WAsBr (P-6m2, no. 187)
functional: PBE+D3(BJ)
near-Fermi-level density of states (DOS, window half-width ≈ 0.2 eV): 0.738 states/eV per atom

alpha-iron
functional: GGA-PBE
near-Fermi-level density of states (DOS, window half-width ≈ 0.2 eV): 0.966 states/eV per atom
Fermi velocity averaged over the Fermi surface: 3.995 10⁵ m/s
near-EF spin polarization: 46.24 %
Voigt–Reuss–Hill shear modulus: 83.94 GPa
modulus of elasticity (Hill average): 220.5 GPa
elastic stiffness c11: 286.2 GPa
experiment: shear modulus = 81.4 GPa (293 K), Young's modulus = 205 GPa (polycrystal, mean of compiled measurements), C11 = 237 GPa (α, single crystal)

VNbO4 (Cmmm, no. 65), under biaxial strain of +2% in the (010) plane
functional: GGA-PBEsol
near-Fermi-level density of states (DOS, window half-width ≈ 0.2 eV): 0.589 states/eV per atom
near-EF spin polarization: 85.03 %
highest spin magnetic moment among all atomic sites: 1.557 Bohr magnetons
E(ε) − E(0): 13.83 meV/atom
average in-plane normal stress (+ tensile, − compressive): 10.18 GPa

L21 TiCo2Mn
functional: GGA-PBE
near-Fermi-level density of states (DOS, window half-width ≈ 0.2 eV): 0.488 states/eV per atom
Fermi velocity averaged over the Fermi surface: 2.986 10⁵ m/s
near-EF spin polarization: 61.24 %
Voigt–Reuss–Hill shear modulus: 80.20 GPa
modulus of elasticity (Hill average): 208.3 GPa
elastic stiffness c11: 241.8 GPa

AgCuO2 (C2/m, no. 12)
functional: GGA-PBE
remark: doubtful
near-Fermi-level density of states (DOS, window half-width ≈ 0.2 eV): 0.314 states/eV per atom

Ir3CdN (Pm-3m)
functional: GGA-PBE
near-Fermi-level density of states (DOS, window half-width ≈ 0.2 eV): 0.840 states/eV per atom

ScCu2 (I4/mmm, no. 139)
functional: WC
near-Fermi-level density of states (DOS, window half-width ≈ 0.2 eV): 0.383 states/eV per atom
Fermi velocity averaged over the Fermi surface: 5.035 10⁵ m/s

HfZr2MoN4 (C2/m, no. 12)
functional: DFT-LDA
near-Fermi-level density of states (DOS, window half-width ≈ 0.2 eV): 0.186 states/eV per atom

D022 titanium trialuminide (I4/mmm, no. 139)
functional: GGA-PBEsol
near-Fermi-level density of states (DOS, window half-width ≈ 0.2 eV): 0.431 states/eV per atom
Fermi velocity averaged over the Fermi surface: 4.635 10⁵ m/s
ħω_p (directional average): 4.241 eV
ab-plane unscreened plasma frequency: 4.368 eV
ωp ∥ c: 3.976 eV
bulk resistivity × MFP, directional mean: 14.44 10⁻¹⁶ Ω m²

In2Al2N3P (Pmm2, no. 25)
functional: PBE+D4
near-Fermi-level density of states (DOS, window half-width ≈ 0.2 eV): 0.080 states/eV per atom

MnFe3Ni4 (P2/m, no. 10), under biaxial strain of -1.5% in the (001) plane
functional: AM05
near-Fermi-level density of states (DOS, window half-width ≈ 0.2 eV): 0.970 states/eV per atom
near-EF spin polarization: 22.64 %
highest spin magnetic moment among all atomic sites: 2.414 Bohr magnetons

TaAl (Pm-3m, no. 221)
functional: GGA-PBE
near-Fermi-level density of states (DOS, window half-width ≈ 0.2 eV): 0.952 states/eV per atom
Fermi velocity averaged over the Fermi surface: 4.432 10⁵ m/s
energy relative to the CuPt-type phase: 156.6 meV/atom

TaVF (Cm, no. 8), ε_biax = +3% in the (001) plane, all other strains zero
functional: DFT-LDA
near-Fermi-level density of states (DOS, window half-width ≈ 0.2 eV): 0.664 states/eV per atom
Fermi velocity averaged over the Fermi surface: 3.185 10⁵ m/s
average in-plane normal stress (+ tensile, − compressive): 9.023 GPa

Mg2Ni3P (R-3m, no. 166)
functional: DFT-LDA
near-Fermi-level density of states (DOS, window half-width ≈ 0.2 eV): 0.521 states/eV per atom

potassium trichlorocuprate(II) (Pm-3m, no. 221)
functional: GGA-PBE
near-Fermi-level density of states (DOS, window half-width ≈ 0.2 eV): 0.320 states/eV per atom

Hf2CSi (Pmmn, no. 59), at p = 3 GPa
functional: TPSS
near-Fermi-level density of states (DOS, window half-width ≈ 0.2 eV): 0.247 states/eV per atom